| Formula | Symmetry | System | Method | Computed smallest valence-to-conduction band gap at the same k-point [eV] | measured |
|---|---|---|---|---|---|
| orthorhombic InS (001) | - | 5.9 Å film | HSE06@PBE | 1.749 | bulk InS (orthorhombic, Pnnm): smallest direct gap = 2.58 eV (single crystal, 10 K, optical absorption) |
| ordered ZnS₀.₂₅Se₀.₂₅Te₀.₅ | #8 | - | GGA-PBE | 0.925 | - |
| rhombohedral MoS₂ | - | two-dimensional structure, 4 layers | PBE+D3(BJ) | 1.535 | - |
| SnSb2Te4 | R-3m | sheet, 1 layer | r2SCAN+rVV10 | 0.786 | - |
| ScIn2AlN4 | Cm | (010) surface, 3.4 Å film | GGA-PBEsol | 1.807 | - |
| CaPbTe₂ | - | (112̄0)-oriented film, about 9 Å thick ({110} on the underlying cubic axes), with Se for the outermost Te | HSE06@PBE | 2.201 | - |
| BaSeS (010) | #9 | 4.9 Å film | HSE06@PBE | 2.806 | - |
| ordered WSe₀.₂₅S₁.₇₅ | #160 | two-dimensional structure, 1 layer | HSE06@PBE | 2.357 | - |
| PbFCl-type SrFCl | - | - | HSE06@PBE | 7.335 | - |
| ordered Mg₀.₅Zn₀.₅O (112̄0) | #166 | 7.4 Å film | LDA | 0.969 | Mg0.5Zn0.5O (alloy, P63mc): band gap = 4.5 eV (film) |
| zinc blende Si₀.₅Ge₀.₅ (110) | - | 17.8 Å film, hydrogen-capped | r2SCANh | 1.562 | - |
| ordered W₀.₅Mo₀.₅S₂ | #51 | two-dimensional structure, 1 layer | PBE+D3(BJ) | 1.792 | bulk W0.5Mo0.5S2 (alloy, 2H, P63/mmc): smallest direct gap = 1.94 eV (80 K, reflectance spectroscopy) |